Computed values

With hybrid DFT (HSE06), we obtain for MnCr₃Te₈ (space group R3̄m) a theoretical energy band gap of 0.00 eV.

Calculations on Ca2Fe22O33 (space group P1) with hybrid DFT (HSE06) yield a theoretical energy band gap of 0.98 eV.

With hybrid DFT (HSE06), we obtain for La₅Pt₂O₁₂ (space group C2/m) a theoretical energy band gap of 0.51 eV.

Calculations on HfHSBr (space group R3m) with hybrid DFT (HSE06) yield a theoretical energy band gap of 3.08 eV.

Calculations on RbNaSrCl₄ (space group P2₁/m) with r2SCAN+rVV10 yield a theoretical energy band gap of 5.29 eV.

With DFT (r2SCAN), we obtain for Sc4Zn2In5 (space group P2/m) a theoretical energy band gap of 0.00 eV.

With hybrid DFT (HSE06), we obtain for Ag₂Co₂US₆ (space group C2/m) a theoretical energy band gap of 0.51 eV.

With hybrid DFT (HSE06), we obtain for Ba₃CuSb₂O₉ (space group Cmc2₁) a theoretical energy band gap of 2.21 eV.

Calculations on Ce₂CoIn₈ (space group P4/mmm) with DFT (r2SCAN) yield a theoretical energy band gap of 0.00 eV. Measurements on it find a band gap of 0 eV (a metal, no gap).

With DFT (r2SCAN), we obtain for YRuSb₂ (space group P4/nmm) a theoretical energy band gap of 0.00 eV.

Calculations on K₃CuMg₂F₉ (space group C2/m) with hybrid DFT (HSE06) yield a theoretical energy band gap of 4.48 eV.

Calculations on Hg2CdSeS2 (space group Cmc21) with GW (G0W0@HSE06) yield a theoretical energy band gap of 1.09 eV.